Computed values

SevenNet-0 (machine-learned potential) gives trigonal Se (No. 154) (at 4.5 GPa) a volume of 24.7 Å³/atom. When Se (P21/c) at ambient pressure is measured, the volume is 29.81 Å³/atom (299 K, diffraction). DFT-r2SCAN gives cubic PbSrTi2O6 (No. 225) (on the lattice of BaSrTi2O6) a mean distance to the nearest neighbour of 2.143 Å and a mean distance from the Pb site to its 12 nearest neighbours of 2.798 Å. HSE06@PBE gives AlTaO4 (P21) a theoretical smallest direct gap of 4.949 eV. WC predicts that trigonal AuCoAs2 (No. 164) (+3% biaxial strain in the (10-10) plane) has a density of states within about 0.2 eV of the Fermi level of 0.724 states/eV per atom, a mean Fermi velocity of 3.812 10⁵ m/s, an energy relative to the unstrained cell of 13.51 meV/atom and a mean in-plane stress, positive in tension of 4.412 GPa. DFT-PBEsol gives monoclinic Y2HfSiO7 (No. 8) an electron effective mass of 0.48 m_e. DFT-PBEsol gives PtCoNi2Si4 (Pm) a mean distance from the Co site to its 10 nearest neighbours of 2.455 Å. HSE06@PBE predicts that monoclinic In2GaAlN4 (No. 8) (+1% biaxial strain in the (001) plane) has a theoretical smallest direct gap of 1.682 eV. PW91 gives hexagonal Mn3Sn (No. 194) (spins ferromagnetic) (remark: doubtful: it includes the strain energy of another functional's geometry) a formation energy of 0.13 eV/atom. PBE+D3(BJ) gives 1T-SnSSe (+1.5% biaxial strain in the (0001) plane) (remark: doubtful) a hole mass (harmonic mean over directions) of 0.497 m_e. r2SCAN+rVV10 predicts that C15 CeMg2 (remark: doubtful: it includes the strain energy of another functional's geometry) has a formation energy of 0.01 eV/atom. DFT-PBE gives chalcopyrite CuInSe2 (I-42d) (+1% biaxial strain in the (001) plane, other dimensions held) a theoretical band gap of 0.00 eV. When unstrained CuInSe2 (chalcopyrite, I-42d) is measured, the band gap is 1.02 eV (300 K). DFT (LDA) gives hexagonal ReSSe (No. 186) a volume of 17.7 Å³/atom.